We ran PBE0 on rhombohedral CsGeBr3 in R3m (on the r2SCAN+rVV10 structure) and found that its computed smallest direct gap is 2.11 eV. We ran DFT-r2SCAN on full-Heusler SnZrNi2 and found that its E_coh is 5.06 eV per atom. We ran DFT-r2SCAN on CaNb2O6 in Pbcn and found that its V/N is 12.6 Å³ per atom. Experimentally, it has a volume of 12.41 Å³/atom (diffraction). When calcite-type CoCO3 is calculated with r2SCAN+D4, the ΔEf is -1.41 eV per atom. In the lab, CoCO3 (R-3c) shows a formation enthalpy of -713 kJ/mol (298 K). When layered CoLiO2 in R-3m is calculated with DFT-r2SCAN, the highest zone-center phonon frequency with LO-TO splitting is 686 cm^-1. We ran B3LYP on Tl6SI4 in P4/mnc (on the r2SCAN+rVV10 structure) (remark: it relaxed far from the starting structure) and found that its computed smallest direct gap is 2.51 eV. In experiments on it, the band gap is 2.04 eV. We ran AM05 on bcc V and found that its magnetization M is 0.00 μB per atom. We ran LC-ωPBE on Ba2GdInTe5 in Cmc21 (on the r2SCAN+rVV10 structure) and found that its computed smallest direct gap is 5.67 eV. When stibnite (Sb2S3) is calculated with DFT-HSE06, the ΔEf is -0.25 eV per atom. In the lab, it shows a formation enthalpy of -129.7 kJ/mol (powder, 298 K, direct synthesis calorimetry). When orthorhombic InLiS2 (on the r2SCAN structure) is calculated with HSE06 with spin-orbit coupling, the computed energy gap is 3.29 eV. In the lab, it shows a band gap of 3.56 eV (298 K). We ran revPBE+D3 on full-Heusler SnHfRu2 and found that its V/N is 16.1 Å³ per atom. When bcc Cr is calculated with PBE0 (remark: in its own antiferromagnetic order), the magnetization M is 0.00 μB per atom.